{"formula": "tetragonal YPd2P2", "sg": "I4/mmm, no. 139", "xc": "r²SCAN+rVV10", "volume [Å³ per atom]": 16.3}
{"formula": "hexagonal W12ZnC11", "sg": "P-6m2, no. 187", "xc": "r²SCAN", "volume [Å³ per atom]": 10.8}
{"formula": "hexagonal LaRh6Si4", "sg": "P-6m2, no. 187", "xc": "r²SCAN", "volume [Å³ per atom]": 14.8}
{"formula": "trigonal BaAlGeH", "sg": "P3m1, no. 156", "xc": "r²SCAN+rVV10", "volume [Å³ per atom]": 21.2, "experimental value": "volume = 21.32 Å³/atom (300 K, diffraction)"}
{"formula": "ThPSe", "sg": "P4/nmm", "xc": "r²SCAN+rVV10", "volume [Å³ per atom]": 23.2}
{"formula": "orthorhombic PrRuSn", "sg": "Pnma, no. 62", "xc": "r²SCAN", "volume [Å³ per atom]": 22.9}
{"formula": "tetragonal LaSb2O4Cl", "sg": "P4/mmm, no. 123", "xc": "r²SCAN", "volume [Å³ per atom]": 16.7}
{"formula": "delafossite-type NdCuO2", "xc": "r²SCAN", "volume [Å³ per atom]": 17.2, "experimental value": "volume = 16.99 Å³/atom (diffraction)"}
{"formula": "orthorhombic RbKSr2F6", "sg": "Pmc21, no. 26", "xc": "r²SCAN", "volume [Å³ per atom]": 19.5}
{"formula": "triclinic Na4TiO4", "sg": "P-1, no. 2", "xc": "r²SCAN", "volume [Å³ per atom]": 13.9}
{"formula": "hexagonal Ba2PtO", "sg": "P63/mmc, no. 194", "xc": "r²SCAN", "volume [Å³ per atom]": 26.3}
{"formula": "monoclinic AgAlP2S6", "sg": "C2, no. 5", "xc": "rev-vdW-DF2", "volume [Å³ per atom]": 20.3}
{"formula": "tetragonal Cs3CaH5", "sg": "P4/mmm, no. 123", "xc": "r²SCAN", "volume [Å³ per atom]": 25.5}
{"formula": "trigonal CuZnTe2", "sg": "P3m1, no. 156", "xc": "GGA-PBE", "volume [Å³ per atom]": 28.5}
{"formula": "rhombohedral LuOF", "sg": "R-3m, no. 166", "xc": "r²SCAN+rVV10", "volume [Å³ per atom]": 13.4}
{"formula": "ScSn2", "sg": "I41/amd", "xc": "r²SCAN", "volume [Å³ per atom]": 23.5}